1. tetragonal ZnF2: revTPSS lattice parameter a 4.753 Å, c 3.146 Å [lab value: a = 4.7, c = 3.13 Å (rutile)]
2. Yb-211 (CuYb2BaO5): HSE06+D3 average volume per atom 13 Å³ per atom [lab value: volume 13.28 Å³/atom (diffraction)]
3. InTlP2Se6 [P-1]: B3LYP (remark: it relaxed far from the starting structure) computed Eg (direct) 2.69 eV
4. CuY2BaO5 [Pnma]: r2SCAN+U formation enthalpy -3.1 eV/atom [lab value: formation enthalpy -2656 kJ/mol (orthorhombic Pnma, 298 K, dissolution calorimetry)]
5. β-GaLiO2: HSE06 computed band-gap energy 5.0 eV [lab value: band gap 5.2 eV]
6. CsCl-type TlI [Pm-3m]: LDA transverse optical phonon frequency at the Γ point 36.7 1/cm [lab value: zone-centre TO phonon 53 cm⁻¹ (CsCl type, infrared absorption)]
7. Ta2Sn2O7 [Fd-3m]: PBEsol average volume per atom 14 Å³ per atom [lab value: volume 13.04 Å³/atom (diffraction)]
8. beta-MgMoO4 [C2/m]: PBE+U average volume per atom 14 Å³ per atom [lab value: volume 13.23 Å³/atom (293 K, diffraction)]